DFT results

SiGeS4 (I-4) (1 + 1 superlattice) was studied in PET-OMat-S (machine-learned potential), where its average volume per atom equals 24.4 Å³/atom. Within r²SCAN, Ba4SbBiO (#107) is found to have an average volume per atom of 37.3 Å³/atom. Within PET-MAD-S 1.6 (machine-learned potential), MgHf2C (#166) is found to have an average volume per atom of 17.9 Å³/atom. Within PET-OMat-S (machine-learned potential), TaAlSi (#31) (2 + 2 superlattice) is found to have an average volume per atom of 15.5 Å³/atom. Within PBEsol, GaP (#136) is found to have an average volume per atom of 21.2 Å³/atom. As measured, GaP (F-43m) has a volume of 20.24 Å³/atom (diffraction). Within HSE06, BaLa2Fe (R3m) is found to have an average volume per atom of 36.9 Å³/atom. Within SevenNet-0 (machine-learned potential), WNiRh (#38) (1 + 1 superlattice) is found to have an average volume per atom of 13.8 Å³/atom. Ti6AgAu (#210) (2 + 2 superlattice) was studied in EAM (force field), where its average volume per atom equals 18.4 Å³/atom. HfZrTi2N4 (#10) was studied in PBEsol, where its average volume per atom equals 10.5 Å³/atom. Within r²SCAN, fluorite-type PtAl2 (Fm-3m) is found to have an average volume per atom of 17.2 Å³/atom. Experiment gives it a volume of 17.20 Å³/atom (diffraction). Within r²SCAN, Nb6TlIn (Pm-3) (1 + 1 superlattice) is found to have an average volume per atom of 18.8 Å³/atom. Within r²SCAN, Ir2GaSn (#187) is found to have an average volume per atom of 17.9 Å³/atom.